DFT results

the study of a defect in HSE06 (with r²SCAN+rVV10's lattice and size correction) run on Cs2MgTiO4 in Pca2_1, orthorhombic, cesium-site barium finished: dopant donor ionisation energy from the conduction-band edge calculated with HSE06 = 0.66 eV, deepest defect level from the nearest band edge (HSE06) = 0.66 eV
r²SCAN, against HSE06's band edges run on TiGeO4 in P2/c, interstitial F finished: donor transition level below the conduction band minimum = 1.55 eV, acceptor ionization energy ΔE_A from the valence band edge = 2.40 eV, depth of the defect's deepest level from the nearer band edge = 1.55 eV
r2SCAN meta-GGA run on Sm2BiSb(10-10) slab in P6_3/mmc, hexagonal finished: E_surf = 0.74 J m⁻²
r2SCAN meta-GGA run on HgAl2S4 in Fd-3m, cubic finished: V/N = 19.6 A^3/atom; vs observed: HgAl2S4 (I-4): volume = 22.07 Å³/atom (diffraction)
a learned potential, harmonic, on a structure that the potential relaxed and DFT didn't run on Lu7YInAl7O24 in P-1, triclinic finished: lowest Γ-point optical phonon frequency from a machine-learned potential (negative if imaginary) = 85 cm⁻¹, MLIP highest zone-center phonon frequency without the non-analytical correction = 775 cm⁻¹, lowest cell-doubling zone-boundary phonon frequency (MLIP, imaginary modes shown as negative) = 52 cm⁻¹, MLIP minimum phonon frequency ω_min (negative if imaginary, otherwise 0) = 0 cm⁻¹, highest phonon frequency from a machine-learned interatomic potential = 780 cm⁻¹, MLIP-predicted mean phonon wavenumber = 396 cm⁻¹
r²SCAN+rVV10 run on Cs2Ga7Te in R-3m, rhombohedral finished: net magnetization = 0.00 μB/atom
r2SCAN meta-GGA run on RbCa2Au4(001) slab in Immm, orthorhombic finished: E_surf = 0.44 J m⁻²
r2SCAN meta-GGA run on KNbO2(0001) slab in P6_3/mmc, hexagonal finished: E_surf = 0.47 J m⁻²
r²SCAN+rVV10 run on Be3TeSe2(132) slab in Imm2, orthorhombic finished: E_surf = 0.63 J m⁻²
r2SCAN meta-GGA run on Zr15WO9N16 in R3, (0001) surface (remark: may be polar) finished: E_surf = 1.38 J m⁻²
HSE06 hybrid DFT run on YMgB5O10 in P2_1/c, monoclinic finished: calculated bandgap = 7.96 eV
r2SCAN meta-GGA run on BeSiAsP in Cc finished: modulus of rigidity = 70 GPa, elastic modulus (E) = 167 GPa
r2SCAN meta-GGA run on NbFeBeAl in F-43m, (110) surface, no spin finished: work function = 4.54 eV
r2SCAN meta-GGA run on W7Te12S14 in P3, trigonal finished: mass density = 6.17 g/cm³, decomposition energy ΔE_d (compound minus competing phases) = 41 meV per atom, cohesive energy per atom = 4.30 eV per atom
HSE06 hybrid DFT run on Cd2Hf3S8 in P4_332, cubic finished: calculated lowest direct bandgap = 1.78 eV
DFT (PBEsol) run on Ti9Pt7N2 in Pm-3m, cubic (remark: the magnetic order is undecided) finished: net magnetization = 0.06 μB/atom
r²SCAN+rVV10 run on Hf16Ta2CdGa4C12Bi4 in P-3m1, trigonal finished: V/N = 16.5 A^3/atom
r2SCAN meta-GGA run on LiMoO3 in R3c, rhombohedral finished: V/N = 10.2 A^3/atom
r²SCAN0 run on BaPd7ClF15 in R3, rhombohedral finished: V/N = 13.8 A^3/atom
r2SCAN meta-GGA run on MgPdTeO6 in P-31c, trigonal finished: formation enthalpy = -1.34 eV per atom
r²SCAN+rVV10 run on KTaTe2 in P6_3/mmc, hexagonal finished: V/N = 27.5 A^3/atom
r2SCAN meta-GGA run on Ca7Sn3O2 in Cmmm finished: mass density = 3.94 g/cm³, decomposition energy ΔE_d (compound minus competing phases) = 90 meV per atom, cohesive energy per atom = 4.04 eV per atom, DOS at E_F = 0.34 per eV per atom
r2SCAN meta-GGA run on MgZn5O6 in C2/m, monoclinic finished: net magnetization = 0.00 μB/atom
r²SCAN+U run on Co7AuAs16O48 in P1, triclinic finished: formation enthalpy = -1.34 eV per atom
r2SCAN meta-GGA run on Hf3ZrC3N in R3m finished: elongation of the crystal's equilibrium form = 1, flatness of the minimum-surface-energy crystal shape = 1, fraction of the Wulff shape covered by the predominant {hkl} family = 99 %, mean specific surface energy of the Wulff polyhedron = 1.77 J m⁻², formation energy at a particle size of 5 nm = -1.124 eV per atom, degree of sphericity of the equilibrium crystal habit = 0.81
HSE06 hybrid DFT run on LiMgPO4 in R3 finished: calculated lowest direct bandgap = 7.06 eV, mass density = 2.54 g/cm³, decomposition energy ΔE_d (compound minus competing phases) = 14 meV per atom
r2SCAN meta-GGA run on Mg2Cu3Si in P4_132, cubic finished: V/N = 14.0 A^3/atom
r2SCAN meta-GGA run on SrPa2O6 in P-31m, (0001) surface finished: VBM depth below vacuum = 6.91 eV
r2SCAN meta-GGA run on Mg2As2O7 in P2_1/c, monoclinic finished: mass density = 3.88 g/cm³, decomposition energy ΔE_d (compound minus competing phases) = -7 meV per atom, cohesive energy per atom = 4.69 eV per atom; vs observed: Mg2As2O7 (thortveitite type, C2/m): density = 4.004 g/cm³ (X-ray density)
HSE06+D3 run on Ba3Ge(PF6)8 in C2, monoclinic finished: calculated bandgap = 7.62 eV
r2SCAN meta-GGA run on Rh2O3 in R-3c, rhombohedral finished: mass density = 7.97 g/cm³, decomposition energy ΔE_d (compound minus competing phases) = 7 meV per atom, cohesive energy per atom = 4.77 eV per atom; vs observed: density = 8.2 g/cm³ (hexagonal, 298 K)
OFR2 run on VWAs4 in C2/m, monoclinic finished: calculated bandgap = 0.00 eV